- beta-Ga2O3, uniaxial [010] strain of +1%: PET-OMAD-S (machine-learned potential) atomic volume 10.6 Å³/atom; vs measured: unstrained Ga2O3 (C2/m): volume 10.44 Å³/atom (273 K, diffraction)
- WCoP (Pnma), -2.4% equibiaxial strain in (001): PET-OMat-S (machine-learned potential) total energy per atom referenced to zero strain 18.66 meV atom⁻¹, avg. in-plane stress (+ = tension) -10.57 GPa
- PtSnS2Se2 (P3m1): HSE06@PBE calculated bandgap 0.68 eV
- L12 Ni3Sn (Pm-3m): MACE-MPA-0 (machine-learned potential) v_L (polycrystal) 5.413 km/s, transverse sound velocity v_t of the polycrystalline aggregate 2.926 km/s, Debye characteristic temperature from elastic data 414.6 K
- Al2AsSb (R3m), uniaxial [11-20] strain of +2%: PET-MAD-S 1.6 (machine-learned potential) total energy per atom referenced to zero strain 2.511 meV atom⁻¹, stress along the uniaxial loading direction (positive for tension) 1.572 GPa
- Mg2PbZn3Te6 (P3m1), on the lattice of Mg2HgZn3Te6: GGA-PBEsol calculated bandgap 0.87 eV
- SnSiO4 (Fmmm), keeping the GeSiO4 lattice: revPBE (remark: doubtful) hole effective mass m_h* harmonically averaged over directions 1.473 m_0
- Zr2Hf3C4N (Cm), -2% equibiaxial strain in (100): PET-OMat-S (machine-learned potential) atomic volume 12.2 Å³/atom